{"formula": "monoclinic SSe5TiZr2", "sg": "Cm, no. 8", "xc": "r2SCAN+D3(BJ)", "atomic volume [Å³/atom]": 23.9}
{"formula": "rhombohedral Ag2PbSnCl6 (silver lead tin chloride)", "sg": "R3, no. 146", "xc": "DFT (PBEsol)", "static dielectric constant ε_0": 20.8}
{"formula": "tetragonal AuGeInO4", "sg": "I-4, no. 82", "xc": "DFT (PBEsol)", "formation energy from the elements [eV atom⁻¹]": -1.02}
{"formula": "L12 titanium trialuminide", "xc": "PBEsol+DMFT", "largest local d moment surviving at long times in the paramagnet [μB]": 0.174, "largest instantaneous d-shell magnetic moment [μB]": 1.655, "quasiparticle mass enhancement": 1.128}
{"formula": "trigonal NaAgZnS2 (sodium silver zinc sulfide)", "sg": "P3m1, no. 156", "xc": "r2SCAN0", "computed direct band gap [eV]": 1.708}
{"formula": "orthorhombic CSi6Sn3", "sg": "Imm2, no. 44", "xc": "r2SCAN meta-GGA", "bulk elastic modulus [GPa]": 82}
{"formula": "PdIn3Zn4", "sg": "P4/mmm", "xc": "DFT (PBEsol)", "remark": "without LO-TO splitting", "highest phonon wavenumber at q = 0 (without LO–TO splitting) [cm⁻¹]": 180}
{"formula": "R-niobium pentoxide", "case": "-2% strain applied along the [001] axis", "measured": "unstrained Nb2O5 (C2/m): volume 14.64 Å³/atom (diffraction)", "xc": "PET-OMat-S (machine-learned potential)", "atomic volume [Å³/atom]": 14.5}
{"formula": "trigonal Mg3SSe2", "sg": "P3m1, no. 156", "xc": "r2SCAN+D3(BJ)-ATM", "wavenumber of the lowest-lying optical phonon at the Brillouin zone centre (negative if imaginary) [cm⁻¹]": 35.08, "average high-frequency dielectric constant": 4.092, "n_∞ (orientational average)": 2.023, "Δn (n_e − n_o)": 0.022}
{"formula": "trigonal Br3Ge2I", "sg": "P-3m1, no. 164", "xc": "rVV10", "m_e* [m_e]": 0.33}
{"formula": "trigonal Ti3Zn2Ga intermetallic", "sg": "P-3m1, no. 164", "xc": "DFT (PBEsol)", "remark": "without LO-TO splitting", "highest phonon wavenumber at q = 0 (without LO–TO splitting) [cm⁻¹]": 277}
{"formula": "C15 Co2Zr", "sg": "Fd-3m, no. 227", "case": "+0.8% strain applied along the [001] axis", "xc": "r2SCAN meta-GGA", "electron-phonon resistivity at 300 K [μΩ-cm]": 46.2}
{"formula": "monoclinic AsP2Sb", "sg": "Cm, no. 8", "xc": "r2SCAN+D4", "D(E) averaged from about 0.4 eV below to about 0.4 eV above E_F [states/eV per atom]": 0.126, "formation energy referenced to the P-3m1 phases of AsP and SbP [meV atom⁻¹]": 9.624}
{"formula": "orthorhombic ScGaAlN3 (scandium gallium aluminum nitride)", "sg": "Imm2, no. 44", "case": "+0.75% strain applied along the [010] axis", "xc": "r2SCAN meta-GGA", "wavenumber of the lowest-lying optical phonon at the Brillouin zone centre (negative if imaginary) [cm⁻¹]": 84.27}
{"formula": "tetragonal ScPd2Ag intermetallic", "sg": "P4/mmm, no. 123", "xc": "r2SCAN+D3(BJ)-ATM+SOC", "formation energy from the elements [eV atom⁻¹]": -0.71}
{"formula": "orthorhombic CdHg3Te4 (cadmium mercury telluride)", "sg": "Amm2, no. 38", "xc": "SCAN+rVV10", "formation energy referenced to the P42/mnm phases of CdTe and HgTe [meV atom⁻¹]": 4.649}
{"formula": "BaAl2Se4", "sg": "I4/m", "xc": "MACE-MPA-0 (machine-learned potential)", "wavenumber of the lowest-lying optical phonon at the Brillouin zone centre (negative if imaginary) [cm⁻¹]": -50.97}
{"formula": "La6Cu3Ni", "sg": "Amm2", "xc": "HSE06 hybrid DFT", "D(E) averaged from about 0.2 eV below to about 0.2 eV above E_F [states/eV per atom]": 0.800}
{"formula": "Y2MoO6", "sg": "I-42m", "xc": "DFT (PBEsol)", "bulk elastic modulus [GPa]": 132}
{"formula": "rhombohedral Al7N2P5", "sg": "R3m, no. 160", "xc": "SevenNet-l3i5 (machine-learned potential)", "isotropic shear modulus μ (Hill approximation) [GPa]": 36.89, "Young's modulus E in the Hill approximation [GPa]": 97.80, "elastic stiffness coefficient c11 [GPa]": 135.6, "elastic stiffness coefficient c12 [GPa]": 79.27, "elastic stiffness coefficient c13 [GPa]": 53.48, "elastic stiffness coefficient c33 [GPa]": 202.0}
{"formula": "tetragonal Mg2Cd3Se5 (magnesium cadmium selenide)", "sg": "I-4m2, no. 119", "xc": "DFT (PBEsol)", "atomic volume [Å³/atom]": 27.3}
{"formula": "PtSi3C3Sn", "sg": "Pm", "xc": "DFT-LDA", "D(E) averaged from about 0.2 eV below to about 0.2 eV above E_F [states/eV per atom]": 0.206}
{"formula": "orthorhombic K3NbO4 (potassium niobium oxide)", "sg": "Imm2, no. 44", "case": "using the Tl3NbO4 cell parameters", "xc": "AM05", "computed direct band gap [eV]": 3.097}
{"formula": "rhombohedral FeAuF6 (iron gold fluoride)", "sg": "R-3, no. 148", "xc": "PBE0", "computed band gap E_g [eV]": 3.38}